DFT results

At the SCAN level, substitutional Ge on the Ga site (site 3 of 3) in ordered In₀.₅Ga₁.₅O₃ [R3, #146] (site fraction 1/12) shows a computed widest gap in the density of states around EF of 2.418 eV and a computed E_gap (HOMO-LUMO) of 0.000 eV. In the lab, In0.5Ga1.5O3 (alloy) shows a band gap of 4.55 eV (PLD film).

At the HSE06@PBE level, InGaSe2 [R3m] shows a computed band-gap energy of 0.95 eV.

At the PET-MAD-S 1.6+D3(BJ) (machine-learned potential) level, a sheet of MoSeS [Pm] (1 layer) shows an energy of cleavage of 0.45 J/m^2.

According to DFT-PBE, the (110) surface of YLuN2 [P4/mmm] (4.7 Å film) (remark: doubtful: it includes the strain energy of another functional's geometry) has a surface energy σ of 0.95 J/m^2.

At the DFT-PBE level, a (100) slab of In₄GaAs₂Bi₃ [I4̄m2, #119] (4.6 Å thin film) shows a valence band maximum below the vacuum level of 4.26 eV.

According to DFT-PBE, Mn2AlB2 MAB phase [Cmmm] has a cell volume per atom of 9.1 Å³ per atom. When Mn2AlB2 (Cmmm) is measured, the volume is 9.35 Å³/atom (diffraction).

According to rVV10, Ge₃Sc₆Sb₆AsTe₂₀ [P31m, #157] has a unit cell dimension a of 7.365 Å and a cell parameter along the c axis of 23.78 Å.

At the PW91 level, a (101) slab of cobalt nickel silicide CoNiSi₄ [P4/mmm, #123] (9.3 Å thin film) (remark: doubtful: it includes the strain energy of another functional's geometry) shows a surface energy σ of 1.23 J/m^2.

At the r2SCAN+rVV10 level, a (001) slab of γ-CuTi-type ZrAg (13.1 Å thin film) shows a WF of 4.14 eV.

According to DFT-PBEsol, the (010) surface of Ni2GeSi [Pmn21] (10.5 Å film) has an average DOS within approximately ±0.2 eV of the Fermi level of 0.428 states/eV per atom.

According to DFT-PBE, θ-TaN [P6̄m2, #187] has an average DOS within approximately ±0.4 eV of the Fermi level of 0.055 states/eV per atom, a VRH shear modulus G of 240.9 GPa, an aggregate Young's modulus Y (VRH) of 584.0 GPa, an elastic constant C11 of 635.5 GPa, an elastic constant C12 of 200.6 GPa and an elastic constant C13 of 142.8 GPa. As measured, TaN (hexagonal) has a Young's modulus of 590 GPa.

According to DFT (LDA), a (100) film of Nb2C (about 11 Å thick, with W for the outermost Nb) has an average DOS within approximately ±0.2 eV of the Fermi level of 0.603 states/eV per atom.

At the r2SCAN+D3(BJ) level, a sheet of SiH [P3̄m1, #164] (2 ML) shows a geometric thickness (center to center of the outermost atoms) of 8.664 Å.

According to WC, a (100) slab of C54 TiSi₂ [Fddd, #70] (7.1 Å thin film) has a computed band-gap energy of 0.00 eV. Experiment gives bulk TiSi2 (face-centred orthorhombic, Fddd) a band gap of 0 eV (a metal, no gap).

At the DFT-r2SCAN level, GeSi2N4 [P21/m] shows a computed band-gap energy of 4.23 eV.

At the vdW-DF-cx level, the (100) surface of HfO2 [P42/nmc] (5.3 Å film) shows an electron affinity (EA) of 1.91 eV. When HfO2 (phase not stated) is measured, the electron affinity is 2.5 eV.

According to DFT-PBE, a (112̄0) slab of magnesium cadmium zinc oxide Mg₂CdZnO₄ [P3m1, #156] (6.7 Å thin film) has an electron affinity (EA) of 4.09 eV.

According to PBE+D3(BJ), a sheet of GaSe [P-6m2] (1 layer) has an E_f of -0.51 eV/atom.

According to DFT-PBEsol, the (100) surface of Li3Cl2I [I4/mmm] (9.7 Å film) (remark: doubtful: the cell's symmetry or starting geometry may have kept it from a lower structure) has an electron affinity (EA) of 1.95 eV.

According to DFT-PBE, the (001) surface of MnNi2Ge2 [Cmcm] (9.9 Å film) has a magnetic moment of 0.65 Bohr magnetons per atom.

According to DFT-PBE, a (112̄0) slab of InPb intermetallic [R3̄m, #166] (3.5 Å thin film) has an average DOS within approximately ±0.2 eV of the Fermi level of 0.684 states/eV per atom.

At the DFT-PBEsol level, a (110) slab of IrPtCoAl₃ intermetallic [P4mm, #99] (4.1 Å thin film) shows a surface energy σ of 2.22 J/m^2.

At the LAK level, neutral antisite Al on the Ru sublattice in Ru₂Al₃ intermetallic [I4/mmm, #139] (25-atom supercell) shows an average DOS within approximately ±0.4 eV of the Fermi level of 0.279 states/eV per atom.

At the SevenNet-0 (machine-learned potential) level, a (010) slab of alpha-V₂O₅ (11.5 Å thin film) shows a surface energy σ of 0.55 J/m^2.